DFT results

With the study of a defect (r2SCAN, against HSE06's band edges), we obtain for substitutional Ni on the Cu site (NiCu) in chalcopyrite copper aluminium ditelluride a defect formation energy E_f (EF at midgap, most favorable chemical potentials) of 0.67 eV.

With r2SCANh, we obtain for the sodium bismuth telluride NaBiTe2 (space group R-3m) a magnetic moment of 0.00 μ_B/atom.

With r2SCAN+rVV10, we obtain for Cs2Cu3O2Br (space group P-3m1) a ΔHf of -1.10 eV per atom.

With DFT (PBEsol), we obtain for magnesium orthovanadate (space group Cmce) a D_calc of 3.51 g/cm3 and a formation energy ΔEcp relative to the most competing phases of -25 meV per atom. When Mg3V2O8 (Cmce) is measured, the density is 3.473 g/cm³ (orthorhombic, calculated from X-ray cell).

Calculations on beryllium silicon nitride (space group Pna21) with hybrid DFT (HSE06) yield a calculated Eg^dir of 6.85 eV.

With hybrid DFT (HSE06), we obtain for ordered W0.5Mo0.5SeS (space group Pmma) a calculated band gap of 1.32 eV. Measurements on W0.5Mo0.5SeS (alloy, P63/mmc) find an optical gap of 1.74 eV (nanostructure, UV-Vis absorbance).

With hybrid DFT (HSE06), we obtain for Ca3Cd(O2)4 (space group P2) a calculated Eg^dir of 4.48 eV and a calculated E_gap with SO coupling of 4.38 eV.

With DFT (r2SCAN), we obtain for K2La2Zr3O10 (space group P21/c) a ΔHf of -3.42 eV per atom.

With r2SCAN+rVV10, we obtain for the (0001) surface of ordered GaSe0.5S0.5 (space group P321) an ionisation energy of 6.12 eV.

Calculations on Ti3B4 (space group Immm) with DFT (r2SCAN) yield a ΔHf of -0.99 eV per atom.

With DFT (r2SCAN), we obtain for the (02-21) surface of YPt7O15F (space group R3) a surface energy per unit area of 1.32 J/m^2.

Calculations on the palladium selenide Pd7Se4 (space group P-43m) with DFT (r2SCAN) yield a calculated band gap of 0.00 eV.

With DFT (r2SCAN), we obtain for the potassium copper zinc telluride KCuZnTe2 (space group I-4m2) a cell volume per atom of 27.3 Å³ per atom.

With r2SCAN+rVV10, we obtain for 2H-molybdenum(IV) telluride a magnetic moment of 0.00 μ_B/atom.

Calculations on Cu2Pt2Ru3IrO16 (space group Imm2) with DFT (r2SCAN) yield a cell volume per atom of 10.4 Å³ per atom.

With DFT (r2SCAN), we obtain for K3Bi7O9Se3 (space group P63) an incompressibility of 23 GPa.

Calculations on the (011) surface of PdAl3F12 (space group P-1) with DFT (r2SCAN) yield a surface energy per unit area of 0.78 J/m^2.

With DFT (r2SCAN), we obtain for the Ba-Ir-Al compound Ba2Ir2Al (space group C2/c) a ΔHf of -0.42 eV per atom.

Calculations on wurtz-kesterite CZSiS with DFT (r2SCAN) yield a D_calc of 4.04 g/cm3, a formation energy ΔEcp relative to the most competing phases of -17 meV per atom and an atomisation energy per atom of 3.90 eV per atom. Experimentally, Cu2ZnSiS4 (orthorhombic, Pmn21) has a density of 3.964 g/cm³ (calculated from X-ray cell).

Calculations on Zr3TiGe5 (space group P63/mcm) with DFT (r2SCAN) yield a ΔHf of -0.61 eV per atom.

Calculations on Fe5GeB2 (space group I4/mcm) with DFT (r2SCAN) yield an elastic shear modulus of 113 GPa and a Young's modulus of elasticity of 285 GPa.

Calculations on AgHg2GaSe4 (space group I-4) with hybrid DFT (HSE06) yield a calculated Eg^dir of 0.48 eV, a calculated E_gap with SO coupling of 0.38 eV, a D_calc of 6.82 g/cm3 and a formation energy ΔEcp relative to the most competing phases of 9 meV per atom.

With r2SCAN+rVV10, we obtain for AlTa2CS2 (space group P63/mmc) a D_calc of 9.17 g/cm3, an atomisation energy per atom of 6.43 eV per atom and an electronic DOS g(EF) of 0.322 per eV per atom.

Calculations on Er6MnAl5O18 (space group P-1) with DFT (r2SCAN) yield a D_calc of 8.06 g/cm3 and a formation energy ΔEcp relative to the most competing phases of 18 meV per atom.

Calculations on the zinc molybdenum oxide ZnMo2O4 (space group C2/c) with r2SCAN+U yield a calculated band gap of 2.08 eV.

With DFT (r2SCAN), we obtain for the (011) surface of NaHoP4O12 (space group P21/c) a surface energy per unit area of 0.68 J/m^2.

Calculations on Tm2BiAuV4O16 (space group P-4m2) with DFT (r2SCAN) yield a ΔHf of -2.45 eV per atom.

Calculations on the (100) surface of Li2Ta5Ru3Ir3Al2Sn3 (space group C2) with DFT (r2SCAN) (remark: may be polar) yield a surface energy per unit area of 2.36 J/m^2.

With an estimate of Ce³⁺'s light (r2SCAN+U ΔSCF and a learned potential's force constants, scaled to measurement), we obtain for Rb4Sr2ZrNbO7N (space group Pc) a predicted energy of the 5d–4f luminescence of Ce³⁺ of 1.77 eV.

Calculations on TiAg (space group P-3m1) with DFT (r2SCAN) yield an incompressibility of 101 GPa.

With r2SCAN+rVV10, we obtain for Cs12O3Te2 (space group R-3m) a cell volume per atom of 49.6 Å³ per atom.

Calculations on the zirconium rhenium boride Zr7ReB16 (space group P6/mmm) with DFT (r2SCAN) yield an incompressibility of 252 GPa.